B$_{6}$As in R$\bar{3}$m by r²SCAN → conduction-band effective mass 0.33 mₑ
Mg$_{3}$SbBi in P3m1 by MACE-MPA-0 (machine-learned potential) → volume 28.0 Å^3/atom
Cd$_{5}$S$_{3}$Se$_{2}$ in R3m by PBE+D4 → volume 26.7 Å^3/atom
Ge$_{7}$Si in P3m1, -2.25% uniaxial strain along [11-20] by GFN1-xTB (tight binding) → computed electronic band gap 0.00 eV
Fe$_{3}$AlO$_{6}$ in R3, +1.6% uniaxial strain along [0001] by SevenNet-l3i5 (machine-learned potential) → volume 10.2 Å^3/atom
NbTa$_{3}$ in Cmmm by WC → volume 17.7 Å^3/atom
InAlPAs in P3m1, +1.5% uniaxial strain along [11-20] by GW (G0W0 from PBE) → computed electronic band gap 1.03 eV
W2MoReSe8 in Pmm2 by LAK → DOS within ~0.4 eV of E$_{F}$ 0.214 states/eV per atom
SrCaSn$_{2}$O$_{6}$ in P4/mmm by SevenNet-0 (machine-learned potential) → volume 13.7 Å^3/atom
GeSi$_{3}$ in C2/m by GGA-PBE → volume 21.3 Å^3/atom
SnPt$_{2}$S$_{2}$Te$_{3}$Se, freestanding sheet, +2.4% uniaxial strain along a shortest lattice vector by GGA-PBEsol (remark: doubtful) → electron affinity 4.16 eV
Mg$_{3}$CdF$_{8}$ in Pm$\bar{3}$m by PET-MAD-S 1.6 (machine-learned potential) → volume 10.7 Å^3/atom
Cs$_{2}$NiF$_{6}$ in Fm$\bar{3}$m by GGA-PBE → volume 20.8 Å^3/atom
V$_{3}$Pb in P6$_{3}$/mmc by GGA-PBEsol → volume 15.7 Å^3/atom [lab value: V3Pb (Pm-3n): volume 15.04 Å³/atom (diffraction)]
LiMgGa$_{2}$Ge$_{2}$ in P3m1, +4.5% shear strain between [0001] and [1-100] by GGA-PBEsol → DOS within ~0.2 eV of E$_{F}$ 0.291 states/eV per atom, ΔE vs. the undeformed cell 3.091 meV per atom, shear stress 1.226 GPa
Cd$_{7}$S$_{5}$Se$_{2}$ in R3m by GGA-PBEsol → directionally averaged hole effective mass (harmonic mean) 0.280 mₑ